DFT results

- Mg$_2$CdHg$_4$Te$_7$ in #8, neutral vacancy on the Hg sublattice (site 1 of 4), supercell of 42 atoms: hybrid DFT (HSE06) (remark: doubtful) calculated widest gap in the density of states around E$_F$ 0.691 eV
- Sb2AsS2 in C2/m, Ir substituting for Sb (5-fold site), 1 in 12: GW (G0W0@r2SCAN) calculated widest gap in the density of states around E$_F$ 0.740 eV, calculated HOMO-LUMO gap 0.740 eV
- Cs4Ag2PBi in Amm2: HISS calculated widest gap in the density of states around E$_F$ 1.718 eV, calculated HOMO-LUMO gap 1.718 eV
- Tl$_2$MnSnCl$_6$ in #148: DFT-LDA (remark: not the ground state) calculated widest gap in the density of states around E$_F$ 1.191 eV, calculated HOMO-LUMO gap 1.191 eV
- La$_4$MnOSe$_6$ in #186, Hf incorporated on the La sublattice (site 1 of 2), site fraction 1/8: hybrid DFT (HSE06) calculated widest gap in the density of states around E$_F$ 2.038 eV, total spin moment per cell 9 Bohr magnetons, largest atomic spin magnetic moment 4.450 Bohr magnetons
- Hg$_3$Zn$_5$S$_3$Se$_5$ in #156, Ag incorporated on the Hg sublattice (next to 4 S), site fraction 1/9: DFT (PBEsol) calculated widest gap in the density of states around E$_F$ 0.267 eV, calculated HOMO-LUMO gap 0.000 eV
- monazite-type lanthanum vanadate, Sn incorporated on the vanadium sublattice, site fraction 1/4: DD-r2SCANH calculated widest gap in the density of states around E$_F$ 3.811 eV, calculated HOMO-LUMO gap 3.811 eV, total spin moment per cell 1 Bohr magnetons, largest atomic spin magnetic moment 0.834 Bohr magnetons; vs lab value: undoped LaVO4 (monoclinic monazite, P21/c): band gap = 3.5 eV (powder)
- La$_2$Y$_2$Lu$_2$O$_9$ in #164, Sc incorporated on the Y sublattice, site fraction 1/6: hybrid DFT (HSE06) calculated widest gap in the density of states around E$_F$ 5.299 eV, calculated HOMO-LUMO gap 5.299 eV